At the SOGGA level, the magnesium copper aluminum selenide Mg$_2$CuAlSe$_4$ (space group I$\bar{4}$2m) ((100) biaxial strain, ε$_∥$ = +3%, ε$_⊥$ = 0) shows a computed E$_g$ (direct) of 1.123 eV.
According to r2SCAN, ordered Mg$_{0.2}$Zn$_{0.8}$Se$_{0.4}$Te$_{0.6}$ (space group I$\bar{4}$m2) (-1.2% axial strain in the [001] direction) has a computed E$_g$ (direct) of 1.739 eV.
According to GW (G0W0@HSE06), the sodium sulfide NaS (space group P$\bar{1}$) has a computed E$_g$ (direct) of 4.408 eV.
According to HSE06, Ba$_2$TlIO$_6$ (space group R3) (in the unit cell of Sr$_2$TlIO$_6$) has a computed E$_g$ (direct) of 3.103 eV.
According to DD-RSH-CAM, ordered Al$_{0.5}$Ga$_{0.5}$Sb$_{0.25}$As$_{0.75}$ (space group Pmm2) (biaxial ε$_∥$ = +0.75%, (001) plane) has a computed E$_g$ (direct) of 1.386 eV.
According to DD-r²SCANH, the potassium niobium fluoride KNbF$_6$ (space group Fm$\bar{3}$m) has a computed E$_g$ (direct) of 12.65 eV.
At the TASK level, SnC (space group P3m1) (+2.4% biaxial strain in the (0001) plane) shows a computed E$_g$ (direct) of 0.983 eV.
At the PBEsol level, ordered AuAlSe$_{1.5}$Te$_{0.5}$ (space group C2) shows a computed E$_g$ (direct) of 1.063 eV.
According to LDA, SrCaNI (space group R3m) (in the unit cell of SrCaNBr) has a computed E$_g$ (direct) of 1.899 eV.
At the vdW-DF3-opt2 level, the rubidium gold sulfide RbAuS (space group Cmcm) shows a computed E$_g$ (direct) of 2.169 eV.
According to HSE06, the lead tin telluride PbSnTe$_2$ (space group R3m) (-1.2% axial strain in the [1$\bar{1}$00] direction) has a computed E$_g$ (direct) of 1.354 eV, a strain energy E$_s$ of 0.584 meV/atom and a uniaxial stress (tension positive) of -0.444 GPa.
At the BLYP level, YBiOS2 (space group Ima2) shows a computed E$_g$ (direct) of 1.649 eV.
According to PBEsol, Mg2LaTaO6 (space group C2/m) has a computed E$_g$ (direct) of 3.229 eV.
At the r²SCAN+rVV10 level, TlTeH (space group P$\bar{1}$) (biaxial ε$_∥$ = +0.8%, (100) plane) shows a computed E$_g$ (direct) of 0.737 eV.
At the HSE06 level, BeGeN$_2$ (space group I$\bar{4}$2d) shows a computed E$_g$ (direct) of 4.530 eV. When BeGeN2 (Pmc21) is measured, the band gap is 4.9 eV (powder, diffuse reflectance).
At the r²SCAN+SOC level, chalcopyrite CuGaTe$_2$ (uniaxial strain ∥ [110]: +3%, transverse dimensions constant) shows a computed E$_g$ (direct) of 0.395 eV. As measured, unstrained CuGaTe2 (I-42d) has a band gap of 1.24 eV (at about 300 K).